{"formula": "Ga3Sb2As", "sg": "Cmc2_1", "xc": "r2SCAN+rVV10", "heat of formation [eV per atom]": -0.26}
{"formula": "Sr3C14O3", "sg": "P-6", "xc": "r2SCAN+rVV10", "heat of formation [eV per atom]": -0.86}
{"formula": "Ti2Mo7CuGe5C6", "sg": "P31m", "xc": "r2SCAN", "heat of formation [eV per atom]": -0.21}
{"formula": "NiRh2O6", "sg": "P4_2/mnm", "xc": "r2SCAN", "heat of formation [eV per atom]": -0.90}
{"formula": "TiTaAuN", "sg": "P-3m1", "xc": "r2SCAN", "heat of formation [eV per atom]": -0.99}
{"formula": "NbO(AsO4)", "sg": "P4/n", "xc": "r2SCAN", "heat of formation [eV per atom]": -2.11}
{"formula": "BiScHfGeSe6", "sg": "Pmn2_1", "xc": "r2SCAN+D4", "heat of formation [eV per atom]": -1.09}
{"formula": "In8AlAs9", "sg": "I-4m2", "xc": "r2SCAN+rVV10", "heat of formation [eV per atom]": -0.38}
{"formula": "BiCu3Mg2O6", "sg": "C2/m", "xc": "HSE06", "heat of formation [eV per atom]": -1.38}
{"formula": "Cu2SiTe2Se", "sg": "Cmc2_1", "xc": "r2SCAN+rVV10", "heat of formation [eV per atom]": -0.14}
{"formula": "Sc4Ru3Sn", "sg": "P4/mmm", "xc": "PBEsol", "heat of formation [eV per atom]": -0.56}
{"formula": "LiVO(P2O7)", "sg": "P2_1/c", "xc": "r2SCAN", "heat of formation [eV per atom]": -2.40}
{"formula": "ordered MgHf0.5Ti0.5N2", "sg": "I-4m2", "xc": "r2SCAN", "heat of formation [eV per atom]": -1.58}
{"formula": "hexagonal InGaO3", "sg": "P63/mmc", "xc": "LDA", "heat of formation [eV per atom]": -2.04}
{"formula": "Pb15GdAsS15", "sg": "R-3m", "xc": "r2SCAN+rVV10", "heat of formation [eV per atom]": -0.75}
{"formula": "PdTi11O24", "sg": "C222", "xc": "r2SCAN+U", "heat of formation [eV per atom]": -3.04}
{"formula": "Zr3AuGa", "sg": "Pmc2_1", "xc": "r2SCAN", "heat of formation [eV per atom]": -0.50}
{"formula": "YIr3", "sg": "Pm-3m", "xc": "r2SCAN", "heat of formation [eV per atom]": -0.43}
{"formula": "ZnB2O4", "sg": "I-4", "xc": "r2SCAN+rVV10", "heat of formation [eV per atom]": -2.36}
{"formula": "BaZrO3", "sg": "P63/mmc", "xc": "r2SCAN", "heat of formation [eV per atom]": -3.53, "measured": "BaZrO3 (Pm-3m): formation enthalpy = -1780 kJ/mol (298 K, Barin's thermochemical tables)"}
{"formula": "TiGeSb", "sg": "P4/nmm", "xc": "r2SCAN", "heat of formation [eV per atom]": -0.45}
{"formula": "Ta6C2NCl6", "sg": "P-31m", "xc": "r2SCAN+rVV10", "heat of formation [eV per atom]": -1.13}
{"formula": "Ta2CoNiGe2", "sg": "Pmn2_1", "xc": "r2SCAN", "heat of formation [eV per atom]": -0.40}
{"formula": "Nb3VO10", "sg": "C2/m", "xc": "r2SCAN", "heat of formation [eV per atom]": -2.72}